DFT results

- rocksalt CaS in Fm-3m, No. 225, +0.75% isotropic strain within the (001) plane: WC (remark: doubtful) electron band mass 0.42 mₑ
- InAl2BAs4 in R3m, No. 160: GFN1-xTB (tight binding) softest optical mode frequency at q = 0 (negative if unstable) -37.91 cm⁻¹
- HfVMn in Imma, No. 74, +2% uniaxial strain parallel to [001]: PET-OMat-S (machine-learned potential) energy relative to the unstrained structure 2.005 meV per atom, stress along the uniaxial loading direction (positive for tension) 2.148 GPa
- CdMnCl4, sheet, uniaxial strain of +1% in the sheet plane, transverse to the shortest primitive vector: PBE (remark: doubtful) electron band mass 1.06 mₑ
- CePd2Si2 in I4/mmm, -2.4% biaxial strain in the (001) plane: LDA (VWN) (remark: doubtful: it includes the strain energy of another functional's geometry) energy relative to the unstrained structure 4.656 meV per atom
- Pt3Cd3Sn2 in Pm, No. 6, -1% isotropic strain within the (001) plane: PBEsol DOS near EF (about ±0.2 eV) 0.324 states/eV per atom, mean biaxial stress (tension positive) -1.015 GPa
- TaVS5 in Pm, No. 6: RPBE (remark: doubtful: it includes the strain energy of another functional's geometry) formation enthalpy -0.34 eV per atom
- ScRh6C2Se2 in Pm, No. 6: PBEsol a-axis lattice constant 7.132 Å, unit-cell edge length b 3.199 Å, c-axis length 7.176 Å, crystal density 9.117 g/cm3, average nearest-neighbour interatomic distance 2.126 Å, β (conventional cell) 110.1 degrees
- HfS2 in P21/c, No. 14: PBE theoretical lowest direct bandgap 1.199 eV
- AgLi2CuS2 in P-6m2: PET-OMAD-S (machine-learned potential) average volume per atom 15.6 Å³/atom
- Ta2O5 in Cmmm, -0.5% biaxial strain in the (010) plane: PBEsol (remark: doubtful) electron band mass 0.38 mₑ
- Cs3CdCl5 in I4/mcm, No. 140: r2SCAN electron band mass 0.54 mₑ
- Gd2GaAlO6 in R-3, No. 148: PBE (remark: without LO-TO splitting) highest-frequency Γ mode without LO–TO splitting 702 cm⁻¹
- ordered In0.5Al1.5O3 in R3, No. 146, -1% isotropic strain within the (0001) plane: PBEsol (remark: without LO-TO splitting) highest-frequency Γ mode without LO–TO splitting 717 cm⁻¹
- Cs5RbF6 in P-3m1, No. 164: SevenNet-0 (machine-learned potential) formation enthalpy -2.63 eV per atom
- TiMo in Pm-3m, No. 221: PBEsol formation enthalpy -0.05 eV per atom
- CaF2 in Fm-3m, No. 225: PBEsol theoretical lowest direct bandgap 7.564 eV; vs experiment: smallest direct gap 12.1 eV (far-UV reflectance)
- Cs2CoO2 in I4/mmm: PBEsol average volume per atom 25.5 Å³/atom
- TaTiNb2Cu4 in P4mm, at 16 GPa: PBEsol average volume per atom 13.3 Å³/atom
- NaZnVO4 in Cmcm, No. 63: PBE+U formation enthalpy -2.17 eV per atom
- YInN2 in R-3m, No. 166: WC electron band mass 0.18 mₑ
- Pd3In2PCl in R3m, No. 160, under 7.5 GPa: SevenNet-l3i5 (machine-learned potential) average volume per atom 17.7 Å³/atom
- Ru2Ni in P4/nmm, -1% biaxial strain in the (100) plane: PET-MAD-S 1.6 (machine-learned potential) energy relative to the unstrained structure 3.739 meV per atom, mean biaxial stress (tension positive) -4.732 GPa
- AuScCl4 in C2/m, No. 12: PBEsol theoretical lowest direct bandgap 1.097 eV
- MgRuP2 in R3m: PET-OMat-S (machine-learned potential) average volume per atom 20.8 Å³/atom
- BC2O in Pmm2, No. 25, constrained to the BC2N lattice: PBE DOS near EF (about ±0.2 eV) 0.200 states/eV per atom, average vF 5.943 10⁵ m/s
- YScN2 in P4/mmm, No. 123: vdW-DF2 (remark: without LO-TO splitting) highest-frequency Γ mode without LO–TO splitting 503 cm⁻¹
- Hg3ZnSeTe3 in R3m, No. 160: Stillinger-Weber (force field) average volume per atom 30.9 Å³/atom
- Sc3In2Ga3 in P-6m2, No. 187: revPBE DOS near EF (about ±0.2 eV) 0.813 states/eV per atom
- NbMnN in I41md, No. 109, -1% isotropic strain within the (001) plane: PBEsol a-axis lattice constant 4.095 Å, c-axis length 8.062 Å, crystal density 7.954 g/cm3, average nearest-neighbour interatomic distance 2.002 Å, d_min(Nb–first shell) 2.051 Å, longest Nb bond length in the first coordination shell 2.146 Å
- MgCdSnO3 in P4mm, No. 99: r2SCAN+D3(BJ) a-axis lattice constant 4.003 Å, c-axis length 11.77 Å, crystal density 5.347 g/cm3, average nearest-neighbour interatomic distance 2.122 Å
- Sr2ZrHfO6 in P4/mmm, No. 123: SevenNet-l3i5 (machine-learned potential) formation enthalpy -3.28 eV per atom